Computed values

AsMgSbSi (#24) by HSE06 hybrid DFT → enthalpy of formation -0.24 eV per atom
In$_{2}$S (#166), Cd substitutional on In (3-fold site), site fraction 1/16 by r2SCAN+SOC → substitutional energy -0.20 eV
La$_{2}$Ni$_{4}$PdSb$_{3}$ (#115) by r2SCAN+rVV10 → average DOS within approximately ±0.4 eV of the Fermi level 0.656 states/eV per atom
Mg$_{2}$OSc$_{6}$ (#225) by MACE-MPA-0 (machine-learned potential) (remark: without LO-TO splitting) → highest-frequency Γ mode without LO–TO splitting 331 1/cm
V4AuC2S (P-6m2) by r2SCAN meta-GGA → enthalpy of formation -0.68 eV per atom
ordered HfSe$_{1.5}$Te$_{0.5}$ (#12), neutral vacancy on the Se sublattice (site 1 of 3), supercell size: 24 atoms, reference: pure elements by r2SCAN meta-GGA (remark: doubtful: it includes the strain energy of another functional's geometry) → E$_{f}$ 4.11 eV
In5AlN4As2 (P3m1), neutral N vacancy (site 1 of 4), 36-atom cell, from the pure elements by PET-OMat-S (machine-learned potential) → E$_{f}$ 0.68 eV
CaScSe$_{2}$ (#129) by vdW-DF-cx (remark: doubtful: it includes the strain energy of another functional's geometry) → enthalpy of formation -1.92 eV per atom
In5AlP5As (Cm), neutral Al-on-In antisite (site 5 of 5), 36-atom cell, from the pure elements by SevenNet-l3i5 (machine-learned potential) → E$_{f}$ -0.63 eV
Al$_{3}$AsSb$_{2}$ (#119), neutral vacancy on the Sb sublattice, 54-atom host supercell by r2SCAN meta-GGA → average outward displacement of the defect's nearest neighbors -0.269 Å, largest host-atom relaxation distance 0.602 Å
CaNi2In2 (C2/m), (110) surface, 11.1 Å film by HSE06 hybrid DFT → average DOS within approximately ±0.2 eV of the Fermi level 0.426 states/eV per atom
Ti2Ni3Cu3 (R32) by MACE-MPA-0 (machine-learned potential) → arithmetic mean of the Voigt and Reuss shear moduli 45.79 GPa, E$_{Hill}$ 125.4 GPa, elastic stiffness constant C$_{11}$ 205.1 GPa, elastic stiffness constant C$_{12}$ 118.9 GPa, elastic stiffness constant C$_{13}$ 140.2 GPa, elastic stiffness constant C$_{33}$ 244.6 GPa
CGe$_{7}$Si$_{4}$ (#8), neutral vacancy on the Si sublattice (site 3 of 4), 36-atom host supercell by HSE12 → average DOS within approximately ±0.4 eV of the Fermi level 0.096 states/eV per atom
AuSb (#225), (110) facet, 10.0 Å thick layer by HSE12s → theoretical E$_{gap}$ 0.00 eV
ordered HfSe$_{0.5}$Te$_{1.5}$ (#164), I substitutional on Se, site fraction 1/6 by r2SCAN+D3(BJ) → a-axis length 7.849 Å, cell parameter along the c axis 6.724 Å, mean dopant-site bond length (CN = 3) 3.026 Å, volumetric strain based on volume per atom 1.313 %
Nb$_{6}$Ta (#139), neutral vacancy on the Ta sublattice, 35-atom host supercell by HSE06 hybrid DFT → average DOS within approximately ±0.4 eV of the Fermi level 1.127 states/eV per atom
AlGaN$_{4}$Sc$_{2}$ (#82), neutral vacancy on the Al sublattice, 32-atom host supercell by DFT-LDA → net spin magnetization integrated over the cell 1 μ_B, largest single-site spin moment (m$_{max}$) 0.248 μ_B
BaNb$_{2}$O$_{6}$ (#55) by HSE06 hybrid DFT → theoretical direct band gap 4.719 eV; vs measured: BaNb2O6 (C2221): band gap 3.77 eV (powder, diffuse reflectance)
CuGePSe (#160), Sb substitutional on Se, site fraction 1/13 by r2SCAN meta-GGA → a-axis length 3.852 Å, cell parameter along the c axis 19.16 Å, mean dopant-site bond length (CN = 4) 2.498 Å, volumetric strain based on volume per atom 0.860 %
half-Heusler PtScSn, (110) facet, 4.5 Å thick layer by r2SCAN meta-GGA → theoretical E$_{gap}$ 0.00 eV
ordered LuSe$_{0.75}$S$_{0.25}$ (#221), neutral vacancy on the Lu sublattice (next to 6 Se), supercell size: 32 atoms, reference: pure elements by r2SCAN+D4 → E$_{f}$ -0.63 eV
CoGeZr$_{2}$ (#11) by SOGGA → average DOS within approximately ±0.2 eV of the Fermi level 0.991 states/eV per atom
Hf$_{4}$S$_{3}$SeTe$_{4}$ (#8) by PET-MAD-S 1.6 (machine-learned potential) (remark: doubtful: it includes the strain energy of another functional's geometry) → enthalpy of formation -1.37 eV per atom
Sc2SbS (Pnma), (100) surface, 9.9 Å film by WC → work function Φ 3.80 eV